Calculated properties

* hexagonal Hf2CAs (#194), in the unit cell of Hf2CSb: HSE06 C33 126.2 GPa, C44 76.51 GPa, Poisson's ratio (Voigt–Reuss–Hill average) 0.293, isotropic aggregate VP 4.048 km s⁻¹, transverse sound velocity vt of the polycrystalline aggregate 2.191 km s⁻¹, ΘD (elastic) 281.6 K
* tetragonal Ir4Mg3Si (#139), in the unit cell of Ir4Zn3Si: PBEsol C33 367.1 GPa, C44 132.1 GPa, Poisson's ratio (Voigt–Reuss–Hill average) 0.280, isotropic aggregate VP 5.482 km s⁻¹, transverse sound velocity vt of the polycrystalline aggregate 3.030 km s⁻¹, ΘD (elastic) 425.7 K
* tetragonal TaIr3Al2 (#123), under an applied pressure of 5 GPa: HSE06 C33 498.4 GPa, C44 171.3 GPa, Poisson's ratio (Voigt–Reuss–Hill average) 0.268, isotropic aggregate VP 5.644 km s⁻¹, transverse sound velocity vt of the polycrystalline aggregate 3.177 km s⁻¹, ΘD (elastic) 438.4 K
* trigonal cesium nitrite (CsNO2) (#152): PBEsol C33 28.89 GPa, C44 6.07 GPa, Poisson's ratio (Voigt–Reuss–Hill average) 0.313, isotropic aggregate VP 2.682 km s⁻¹, transverse sound velocity vt of the polycrystalline aggregate 1.399 km s⁻¹, ΘD (elastic) 172.9 K
* 1T-hafnium disulfide (#164): r2SCAN+D3(BJ) C33 37.91 GPa, C44 10.23 GPa, Poisson's ratio (Voigt–Reuss–Hill average) 0.217
* rhombohedral Ba2SbBr (#166), in the unit cell of Ba2BiBr: PBEsol+D3(BJ) (remark: doubtful: it relaxed to a cell whose proportions differ from the given one's by over 8%) C33 20.06 GPa, C44 28.77 GPa, Poisson's ratio (Voigt–Reuss–Hill average) 0.264, isotropic aggregate VP 2.836 km s⁻¹, transverse sound velocity vt of the polycrystalline aggregate 1.605 km s⁻¹, ΘD (elastic) 158.2 K
* tetragonal Pd5Cu3 (#107): PBEsol C33 224.4 GPa, C44 94.33 GPa, Poisson's ratio (Voigt–Reuss–Hill average) 0.356, isotropic aggregate VP 4.931 km s⁻¹
* hexagonal neptunium triiodide (NpI3) (#176): r2SCAN (remark: not the ground state; doubtful) C33 44.95 GPa, C44 23.46 GPa, Poisson's ratio (Voigt–Reuss–Hill average) 0.281, isotropic aggregate VP 2.247 km s⁻¹, transverse sound velocity vt of the polycrystalline aggregate 1.239 km s⁻¹, ΘD (elastic) 121.0 K
* Sc6C (P-31m): PBEsol C33 118.4 GPa, C44 20.47 GPa, Poisson's ratio (Voigt–Reuss–Hill average) 0.304, isotropic aggregate VP 5.559 km s⁻¹, transverse sound velocity vt of the polycrystalline aggregate 2.951 km s⁻¹, ΘD (elastic) 353.9 K
* HgCd3S4 (R3m): r2SCAN C33 93.39 GPa, C44 14.12 GPa, Poisson's ratio (Voigt–Reuss–Hill average) 0.376, isotropic aggregate VP 3.907 km s⁻¹, transverse sound velocity vt of the polycrystalline aggregate 1.741 km s⁻¹, ΘD (elastic) 198.4 K
* tetragonal carbon dioxide (CO2) (#136): optPBE-vdW C33 14.36 GPa, C44 7.92 GPa, Poisson's ratio (Voigt–Reuss–Hill average) 0.340 [experimental value: CO2 (Pa-3): Poisson's ratio 0.26 (80 K)]
* trigonal Cd4SeTe3 (#156), in the unit cell of Cd4STe3: r2SCAN C33 77.59 GPa, C44 11.15 GPa, Poisson's ratio (Voigt–Reuss–Hill average) 0.373, isotropic aggregate VP 3.369 km s⁻¹, transverse sound velocity vt of the polycrystalline aggregate 1.514 km s⁻¹, ΘD (elastic) 158.9 K
* tetragonal Mg4MnSe4Te (#82): PBEsol C33 56.15 GPa, C44 19.72 GPa, largest on-site spin moment 4.255 μB, Poisson's ratio (Voigt–Reuss–Hill average) 0.366, isotropic aggregate VP 4.197 km s⁻¹, transverse sound velocity vt of the polycrystalline aggregate 1.928 km s⁻¹
* YSc2SiC (P4/mmm): r2SCAN C33 228.0 GPa, C44 65.23 GPa, Poisson's ratio (Voigt–Reuss–Hill average) 0.186, isotropic aggregate VP 7.457 km s⁻¹, transverse sound velocity vt of the polycrystalline aggregate 4.630 km s⁻¹, ΘD (elastic) 570.3 K
* rhombohedral Ni2Se3 (#166): rVV10 C33 85.17 GPa, C44 24.25 GPa, Poisson's ratio (Voigt–Reuss–Hill average) 0.330, isotropic aggregate VP 3.996 km s⁻¹, transverse sound velocity vt of the polycrystalline aggregate 2.012 km s⁻¹, ΘD (elastic) 256.2 K
* tetragonal Cs2Cd2AsBi (#99): LDA C33 39.93 GPa, C44 7.76 GPa, Poisson's ratio (Voigt–Reuss–Hill average) 0.286, isotropic aggregate VP 2.596 km s⁻¹, transverse sound velocity vt of the polycrystalline aggregate 1.421 km s⁻¹, ΘD (elastic) 149.4 K
* GaS (P-3m1): r2SCAN+D3(BJ) C33 41.03 GPa, C44 11.42 GPa, Poisson's ratio (Voigt–Reuss–Hill average) 0.241
* hexagonal Sc4InSnC2 (#187): HSE06 C33 217.7 GPa, C44 59.95 GPa, Poisson's ratio (Voigt–Reuss–Hill average) 0.210, isotropic aggregate VP 6.202 km s⁻¹, transverse sound velocity vt of the polycrystalline aggregate 3.757 km s⁻¹, ΘD (elastic) 468.8 K
* trigonal HfTi2S2Se4 (#156): r2SCAN+D3(BJ) C33 42.83 GPa, C44 12.80 GPa, Poisson's ratio (Voigt–Reuss–Hill average) 0.217
* tetragonal Zr2PtIr3Si4 (#115), in the unit cell of Zr2PtNi3Si4: r2SCAN C33 483.5 GPa, C44 82.54 GPa, Poisson's ratio (Voigt–Reuss–Hill average) 0.388, isotropic aggregate VP 6.077 km s⁻¹, transverse sound velocity vt of the polycrystalline aggregate 2.596 km s⁻¹, ΘD (elastic) 361.5 K
* tetragonal cadmium aluminate (CdAl2O4) (#111), in the unit cell of CdGa2O4: PBEsol C33 141.7 GPa, C44 39.66 GPa, Poisson's ratio (Voigt–Reuss–Hill average) 0.289, isotropic aggregate VP 6.017 km s⁻¹, transverse sound velocity vt of the polycrystalline aggregate 3.280 km s⁻¹, ΘD (elastic) 451.1 K
* tetragonal V5CuCo4 (#123): r2SCAN C33 330.6 GPa, C44 110.2 GPa, Poisson's ratio (Voigt–Reuss–Hill average) 0.365, isotropic aggregate VP 6.315 km s⁻¹, transverse sound velocity vt of the polycrystalline aggregate 2.911 km s⁻¹, ΘD (elastic) 431.2 K
* hexagonal NaCuSe (#194): WC C33 39.14 GPa, C44 16.70 GPa, Poisson's ratio (Voigt–Reuss–Hill average) 0.267, isotropic aggregate VP 4.099 km s⁻¹, transverse sound velocity vt of the polycrystalline aggregate 2.313 km s⁻¹, ΘD (elastic) 281.8 K
* tetragonal CaLaRu4Ge4 (#123): PBEsol C33 168.6 GPa, C44 52.12 GPa, Poisson's ratio (Voigt–Reuss–Hill average) 0.298, isotropic aggregate VP 4.979 km s⁻¹, transverse sound velocity vt of the polycrystalline aggregate 2.671 km s⁻¹, ΘD (elastic) 338.4 K
* trigonal BaWPO6 (#149): r2SCAN C33 133.5 GPa, C44 36.08 GPa, Poisson's ratio (Voigt–Reuss–Hill average) 0.321, isotropic aggregate VP 5.543 km s⁻¹, transverse sound velocity vt of the polycrystalline aggregate 2.847 km s⁻¹, ΘD (elastic) 396.0 K
* trigonal La2Au6Tl (#164): r2SCAN C33 137.7 GPa, C44 31.48 GPa, Poisson's ratio (Voigt–Reuss–Hill average) 0.402, isotropic aggregate VP 2.917 km s⁻¹, transverse sound velocity vt of the polycrystalline aggregate 1.180 km s⁻¹, ΘD (elastic) 139.8 K
* trigonal LaLiCdAs2 (#156): HSE06 C33 107.6 GPa, C44 38.86 GPa, Poisson's ratio (Voigt–Reuss–Hill average) 0.233, isotropic aggregate VP 4.457 km s⁻¹, transverse sound velocity vt of the polycrystalline aggregate 2.630 km s⁻¹, ΘD (elastic) 300.9 K
* tetragonal Ca2ZrO2Se2 (#139): HSE06 C33 91.66 GPa, C44 38.62 GPa, Poisson's ratio (Voigt–Reuss–Hill average) 0.223, isotropic aggregate VP 5.864 km s⁻¹, transverse sound velocity vt of the polycrystalline aggregate 3.502 km s⁻¹, ΘD (elastic) 431.4 K
* tetragonal WRu4Al3 (#139): PBEsol C33 424.8 GPa, C44 124.4 GPa, Poisson's ratio (Voigt–Reuss–Hill average) 0.279, isotropic aggregate VP 6.444 km s⁻¹, transverse sound velocity vt of the polycrystalline aggregate 3.570 km s⁻¹, ΘD (elastic) 496.7 K
* tetragonal Ta2CoSi2 (#127): PBEsol C33 283.6 GPa, C44 124.1 GPa, Poisson's ratio (Voigt–Reuss–Hill average) 0.297, isotropic aggregate VP 5.696 km s⁻¹, transverse sound velocity vt of the polycrystalline aggregate 3.062 km s⁻¹, ΘD (elastic) 422.5 K
* rhombohedral CsRb3Gd4S8 (#166): HSE06 C33 77.57 GPa, C44 23.78 GPa, largest on-site spin moment 7.019 μB, Poisson's ratio (Voigt–Reuss–Hill average) 0.246, isotropic aggregate VP 4.116 km s⁻¹, transverse sound velocity vt of the polycrystalline aggregate 2.389 km s⁻¹
* tetragonal Zr5Au3 (#123): r2SCAN C33 155.5 GPa, C44 55.50 GPa, Poisson's ratio (Voigt–Reuss–Hill average) 0.364, isotropic aggregate VP 4.173 km s⁻¹, transverse sound velocity vt of the polycrystalline aggregate 1.928 km s⁻¹, ΘD (elastic) 235.2 K